Simulation summary

According to PBEsol, AgCuAuBr4 (I-4) has an atomic volume of 26.5 A^3/atom.

In the lab, Ti3Au (Pm-3n) shows a volume of 16.54 Å³/atom (diffraction). According to EAM (force field), β-Ti3Au has an atomic volume of 18.4 A^3/atom.

According to PET-OMat-S (machine-learned potential), Cu3Ni3C2 (R32) (1 + 1 superlattice) has an atomic volume of 10.4 A^3/atom.

According to PET-OMAD-S (machine-learned potential), Cs2BiSbS4 (R3m) (1 + 1 superlattice) has an atomic volume of 28.9 A^3/atom.

According to PET-MAD-S 1.6 (machine-learned potential), Rb2Pb2AsBi (P3m1) has an atomic volume of 38.9 A^3/atom.

At the PBEsol level, ZrNbMo2SiGe (Pm) (1 + 1 superlattice) shows an atomic volume of 16.1 A^3/atom.

At the r2SCAN level, ordered K0.5Na0.5InAs (Cm) (1 + 1 superlattice) shows an atomic volume of 29.2 A^3/atom.

At the r²SCAN+rVV10 level, SnBiSe3 (P21/m) shows an atomic volume of 27.6 A^3/atom.

When IrGe (Pnma) is measured, the volume is 15.37 Å³/atom (diffraction). According to r²SCAN+SOC, IrGe (Pnma) has an atomic volume of 15.6 A^3/atom.

According to rev-vdW-DF2, HfMoTa2O8 (P2/m) (2 + 2 superlattice) has an atomic volume of 13.0 A^3/atom.

At the PET-MAD-S 1.6 (machine-learned potential) level, Mo4AlRuN2 (P-6m2) (1 + 1 superlattice) shows an atomic volume of 12.5 A^3/atom.

In experiments on PtMg3 (P63/mmc), the volume is 18.87 Å³/atom (diffraction). According to EAM (force field), PtMg3 (Pm-3m) has an atomic volume of 19.9 A^3/atom.

At the r2SCAN level, Zr2Ti2Mn3Rh (P4mm) (2 + 2 superlattice) (remark: doubtful) shows an atomic volume of 16.5 A^3/atom.

According to HSE06, Ti4NiPt (P4/mmm) (1 + 1 superlattice) has an atomic volume of 15.1 A^3/atom.

According to r2SCAN, MgZnSn2Sb4 (P2221) (2 + 2 superlattice) has an atomic volume of 33.1 A^3/atom.

When RuAl (Pm-3m) is measured, the volume is 13.39 Å³/atom (diffraction). According to PBEsol, B2 RuAl (Pm-3m) has an atomic volume of 13.2 A^3/atom.

According to r2SCAN, ordered Ba0.5Sr0.5Cu3Si (P21/m) (2 + 2 superlattice) has an atomic volume of 18.3 A^3/atom.

According to PBEsol, GdZr2Pd2 (I4/mmm) has an atomic volume of 22.2 A^3/atom.

According to PBEsol, YbNiPtAs2 (P4/mmm) (2 + 2 superlattice) has an atomic volume of 17.1 A^3/atom.

At the PBEsol level, CuSiAsTe (R3m) shows an atomic volume of 23.1 A^3/atom.

At the EAM (force field) level, Au4TiCu (Amm2) (1 + 1 superlattice) shows an atomic volume of 16.5 A^3/atom.

In experiments on CaTiO3 (Pnma), the volume is 11.18 Å³/atom (diffraction). According to PBEsol, cubic CaTiO3 (Pm-3m) has an atomic volume of 11.4 A^3/atom.

According to PBEsol, ordered Al0.5Ga0.5 (Amm2) (1 + 1 superlattice) has an atomic volume of 17.4 A^3/atom.

At the PBEsol level, Nb3S (Pm-3n) shows an atomic volume of 15.7 A^3/atom.

According to PET-OMat-S (machine-learned potential), FeNiZn4CdAg (Pmmm) (1 + 1 superlattice) has an atomic volume of 14.7 A^3/atom.

According to MACE-MPA-0 (machine-learned potential), Cr2Ir2CoNi (P-1) (2 + 2 superlattice) has an atomic volume of 12.2 A^3/atom.

According to LAK, ordered Zr0.5Ti0.5Ge (Pmma) (remark: doubtful) has an atomic volume of 18.2 A^3/atom.

At the PET-OMat-S (machine-learned potential) level, Mo2RhCo (I4/mmm) shows an atomic volume of 13.9 A^3/atom.

According to PBEsol, YPt2Pb (P63/mmc) has an atomic volume of 20.5 A^3/atom.

According to HSE06, Co2Cu3Pd3 (Pmmm) (1 + 1 superlattice) (remark: doubtful: it relaxed to a cell whose proportions differ from the given one's by over 8%) has an atomic volume of 13.5 A^3/atom.

According to HSE06, KZrO3 (C2/m) has an atomic volume of 14.5 A^3/atom.

According to r2SCAN, LaAg2Al2 (I4/mmm) has an atomic volume of 21.5 A^3/atom.